DFT results

We ran PBEsol on NaAgSe (space group P4/mmm) (2 + 2 superlattice) and found that its formation energy is -0.50 eV per atom.

When a nanosheet of WS2 is calculated with HSE06@PBE (remark: doubtful: the step to a band edge, which was taken from another method's bands, may not hold here), the calculated band gap is 2.61 eV.

We ran r2SCAN+D4 on a nanosheet of InGaTe2 (bilayer, one layer rotated by 180°, Te directly above Te) (remark: doubtful) and found that its ionization energy is 5.26 eV.

When a nanosheet of ScGe2SbS5 is calculated with HSEsol (remark: doubtful), the ionization energy is 6.62 eV.

We ran PBEsol on B1 BaSe and found that its density is 5.058 g/cm³, its mean distance to the nearest neighbour is 3.287 Å, its lattice constant a is 6.574 Å and its mean distance from Se to its 6 nearest neighbours is 3.287 Å. Experiment gives BaSe (Fm-3m) a density of 5.02 g/cm³ (B1) and a = 6.59 Å (powder, X-ray diffraction).

We ran MACE-MPA-0 (machine-learned potential) on EuCd2SbAs (space group P-3m1) (2 + 2 superlattice) and found that its volume is 27.8 Å³ per atom.

We ran optB88-vdW on Mo2TeSSe2 (space group R3m, rhombohedral) ((1,1) superlattice) and found that its elastic constant C44 is 12.73 GPa and its Poisson's ratio (Hill average) is 0.245.

When a nanosheet of CuI (double layer, 180° relative rotation, I facing a hollow of the other layer) is calculated with PBE+D3(BJ), the binding energy of the two layers is 0.322 J/m².

We ran MACE-MPA-0 (machine-learned potential) on NiPdGe2 (space group P21/m, monoclinic) ((1,1) superlattice) and found that its bulk modulus is 114 GPa.

We ran PBEsol on CaLaBi (space group Cmm2, orthorhombic) ((2,2) superlattice) and found that its density is 6.587 g/cm³, its mean distance to the nearest neighbour is 3.209 Å, its lattice constant a is 6.667 Å, its lattice constant b is 17.40 Å, its lattice constant c is 6.745 Å and its mean distance from La to its 5 nearest neighbours is 3.327 Å.

When Si3CSn2 (space group I-4m2, tetragonal) is calculated with PBEsol, the formation energy is 0.55 eV per atom.

When RuFe2 (space group Fmmm, orthorhombic) is calculated with PBE, the formation energy is 0.17 eV per atom.

We ran GLLB-SC on a nanosheet of CdBr2 (bilayer, parallel stacking, Br above subsurface Br) and found that its calculated smallest direct gap is 5.131 eV.

When HfZr2MoC4 (space group Cm, monoclinic) is calculated with PBEsol, the formation energy is -0.26 eV per atom.

We ran PBE on MoWO6 (space group P21/m, monoclinic) ((2,2) superlattice) and found that its bulk modulus is 106 GPa.

When CoNiTe4 (space group P-3m1) (2 + 2 superlattice) is calculated with MACE-MPA-0 (machine-learned potential), the volume is 23.4 Å³ per atom.